Calculated properties

With GGA-PBEsol, we obtain for BaPdLi2 (space group R-3m) (on the lattice of BaPdAg2) a density of states N(E) averaged over approximately E_F ± 0.2 eV of 0.649 states/eV per atom, an avg. Fermi velocity v_F of 3.192 10⁵ m/s, a ħω_p (directional average) of 3.019 eV, a basal-plane Drude plasma energy ħω_p of 3.003 eV, an intraband plasma frequency ω_p (E ∥ c) of 3.052 eV and a ρ_0λ averaged over transport directions of 25.83 10⁻¹⁶ Ω m².
With HISS, we obtain for CdGaLiZn₂ (space group I4̄m2, No. 119) (remark: doubtful: it relaxed to a cell whose proportions differ from the given one's by over 8%) a cell volume per atom of 19.8 Å³/atom.
In experiments on SZn (4-layer polytype, P63mc), the volume is 19.81 Å³/atom (diffraction). Calculations on 18R-SZn with Stillinger-Weber (force field) yield a cell volume per atom of 19.8 Å³/atom.
With DFT-LDA, we obtain for Ti3NbC2 (space group R-3m) a cell volume per atom of 12.8 Å³/atom.
With r²SCAN, we obtain for Al₆CaPd (space group P4/mmm, No. 123) a cell volume per atom of 19.3 Å³/atom.
Calculations on MgZn2Se3 (space group P-4m2) with GGA-PBEsol yield a CBM effective mass of 0.12 m_0.
Calculations on Ag₃CaInSr (space group Cm, No. 8) with GGA-PBEsol yield a density of states N(E) averaged over approximately E_F ± 0.4 eV of 0.542 states/eV per atom, a largest normal-mode wavenumber at the simulation cell's Brillouin-zone center of 163.9 1/cm and a mixing energy relative to Sr₂Ag₃In and Ca₂Ag₃In in the Cm structure of 5.009 meV per atom.
Calculations on As₂In₄NP (space group Cm, No. 8) (+3% uniaxial strain along [001]) with GGA-PBEsol yield a min. optical phonon freq. at Γ (imag. as negative) of 33.44 1/cm.